In the lab, NiTiO3 (R-3) shows a saturation moment per atom of 0.446 μB (in a saturating field, 1.5 K, pulsed-field magnetisation). When NiTiO3 (R3c) is calculated with HSE06, the magnetization M is 0.00 μB/atom.
When trigonal ordered Sc₀.₂₅In₀.₅Ga₀.₂₅N (#156) is calculated with GW (G0W0 from PBEsol), the computed E_gap is 1.39 eV.
We ran PBE on monoclinic ZrGeSi₂O₈ (#5) and found that its electron band mass is 0.69 m_e.
We ran PBEsol on BeCd4Se2Te3 (Cm) (+1% uniaxial strain along [001]) and found that its average volume per atom is 28.8 Å3/atom.
We ran SCAN on orthorhombic ordered Al₀.₇₅Ga₀.₂₅Sb₀.₅As₀.₅ (#35) (+1.2% equibiaxial strain in (001)) and found that its orientationally averaged effective hole mass (harmonic average) is 0.180 m_e.
When AgTi3Se6 (P-3m1) is calculated with LDA, the average volume per atom is 19.9 Å3/atom.
We ran PBE+D3(BJ) on trigonal MoNb₃S₇Se (#156) (+1% equibiaxial strain in (0001)) and found that its average volume per atom is 18.9 Å3/atom.
When TaC (Fm-3m) is measured, the bulk modulus is 330 GPa (298 K, isothermal). We ran LDA on rocksalt TaC (#225) and found that its incompressibility is 360 GPa.
When orthorhombic TaCu₂KSe₄ (#40) (-2% equibiaxial strain in (010)) is calculated with WC, the computed lowest direct bandgap is 1.614 eV.
We ran PBEsol on CdZnSSe (P3m1) (-1.5% biaxial strain in the (0001) plane) and found that its ΔE vs. the undeformed cell is 3.225 meV atom⁻¹ and its avg. in-plane stress (+ = tension) is -1.481 GPa.
In experiments on K (Im-3m) at ambient pressure, the density is 0.865 g/cm³ (288 K). In experiments on K (bcc, Im-3m) at ambient pressure, a = 5.31 Å. When bcc K (at 3 GPa) is calculated with PBE, the lattice parameter a is 4.629 Å, the ρ is 1.309 g/cm^3, the average nearest-neighbour interatomic distance is 4.009 Å, the shortest bond length from K to its first coordination sphere is 4.009 Å, the maximum first-shell bond length around potassium is 4.009 Å and the relative change in volume ΔV/V_0 is -32.70 %.
When 1T-SnSe₂ (#164) (-1% equibiaxial strain in (0001)) is calculated with PBE+D3(BJ) (remark: without LO-TO splitting), the ω_max(Γ) is 246 cm-1.
We ran PBE on monoclinic ordered Ge₀.₂₅Si₀.₇₅ (#8) (uniaxial strain ε = -1% along [001]) and found that its electron band mass is 0.26 m_e.
When monoclinic GeSSe (#9) is calculated with PET-OMAD-S (machine-learned potential), the average volume per atom is 25.1 Å3/atom.
We ran PBE+U on triclinic Cr₂Cu₃Li₈O₁₀ (#1) and found that its lattice parameter a is 5.441 Å, its lattice constant b is 6.604 Å and its lattice parameter c is 7.671 Å.
We ran PET-OMat-S+D3(BJ) (machine-learned potential) on Ta2Mo2O11 (R-3m) (+2.25% uniaxial strain along [11-20], other dimensions held) and found that its ΔE vs. the undeformed cell is 3.752 meV atom⁻¹ and its uniaxial stress (tension positive) is 3.381 GPa.
When tetragonal PbZrCa₂O₆ (#123) is calculated with LDA, the computed lowest direct bandgap is 2.255 eV.
We ran PBE on TiVW2N2 (C2) and found that its DOS within ~0.4 eV of E_F is 0.469 states/eV per atom.
When cubic NiC (#225) is calculated with AM05, the formation energy from the elements is 1.04 eV atom⁻¹.
When monoclinic Cd₃GeO₄ (#8) is calculated with rev-vdW-DF2, the formation energy from the elements is -1.15 eV atom⁻¹.
When LiBiO3 (R-3c) is calculated with MACE-MPA-0+D3(BJ) (machine-learned potential) (remark: without LO-TO splitting), the ω_max(Γ) is 654 cm-1.
Measurements on unstrained ZnSe (cubic, F-43m) find a band gap of 2.67 eV (300 K). When ZnSe (uniaxial strain ε = +2.4% along [110]) is calculated with HSE06@PBE, the computed E_gap is 2.25 eV.
We ran AM05 on Li2SnBr4Cl2 (I4/mmm) and found that its electron band mass is 0.32 m_e.
We ran PBEsol on tetragonal AlCuNi (#107) (-1% equibiaxial strain in (100)) and found that its average volume per atom is 11.7 Å3/atom.